DFT results

Calculations on Rh [Fm-3m, #225] with DFT (PBEsol) (remark: doubtful) yield an E_Hill of 429.2 GPa, a C44 of 207.4 GPa, a Poisson's ratio (Voigt–Reuss–Hill average) of 0.255 and an aggregate compressional wave velocity V_P of 6.437 km/s. Experimentally, it has a Young's modulus of 386 GPa (293 K, 99% purity), a C44 of 184 GPa (single crystal), a Poisson's ratio of 0.26 (fcc, 293 K) and a longitudinal speed of sound of 6 km/s (polycrystal).
With DFT (PBEsol), we obtain for rock-salt HfN (remark: doubtful) an E_Hill of 433.8 GPa, a C11 of 655.1 GPa, a Poisson's ratio (Voigt–Reuss–Hill average) of 0.254 and an aggregate compressional wave velocity V_P of 6.093 km/s. In the lab, it shows a Young's modulus of 420 GPa (ceramic, 298 K, stoichiometric, porosity unknown), a C11 of 679 GPa (295 K, neutron scattering) and a Poisson's ratio of 0.25 (cubic).
With PW91, we obtain for BaCaTi2O6 [P4mm] an E_Hill of 96.96 GPa, a C11 of 303.4 GPa, a C12 of 73.22 GPa, a C13 of 69.31 GPa and a C33 of 75.82 GPa.
Calculations on Na3N [P6_3/mmc, #194] with DFT (PBEsol) (remark: doubtful: the cell is unstable against strain in DFT) yield an E_Hill of 29.33 GPa and a Poisson's ratio (Voigt–Reuss–Hill average) of 0.356.
With DFT (PBE), we obtain for ZnCuO2 [P-6m2, #187] (remark: doubtful: the cell is unstable against strain in DFT) an E_Hill of 56.40 GPa.